How well do first-principles methods describe omega-Zr (P6/mmm)?

Lattice constant a. Measurements give 5.036 Å (ω, 298 K, metastable, retained after high pressure), 5.039 Å (ω) and 5.04 Å (synchrotron X-ray diffraction). Calculations give 5.038 Å with DFT-r2SCAN, 5.042 Å with DFT-PBE, 4.969 Å with DFT-PBEsol and 4.92 Å with DFT (LDA).

Bulk modulus. In the lab it is 104 GPa (ultrasonic interferometry at 6.9-10.9 GPa) and 90 GPa (synchrotron X-ray diffraction). Calculations give 99.04 GPa with EAM (force field), 107.8 GPa with DFT (LDA), 96.22 GPa with CHGNet 0.3.0 (machine-learned potential), 101.9 GPa with DFT-PBEsol, 88.05 GPa with PET-MAD-S 1.6 (machine-learned potential), 92.83 GPa with MEAM (force field), 95.67 GPa with PET-OMat-S (machine-learned potential), 95.54 GPa with DFT-PBE, 99.06 GPa with PW91, 98 GPa with r2SCAN+D4 and 97 GPa with DFT-r2SCAN.

Transverse speed of sound. Measurements give 2.616 km/s (polycrystal, ultrasonic interferometry at about 7-11 GPa). Calculations give 2.62 km/s with PW91, 2.693 km/s with PET-MAD-S 1.6 (machine-learned potential), 2.74 km/s with DFT-r2SCAN, 2.615 km/s with DFT-PBE, 2.565 km/s with PET-OMat-S (machine-learned potential), 2.067 km/s with EAM (force field), 1.235 km/s with CHGNet 0.3.0 (machine-learned potential), 2.488 km/s with DFT (LDA), 2.584 km/s with DFT-PBEsol and 2.015 km/s with MEAM (force field).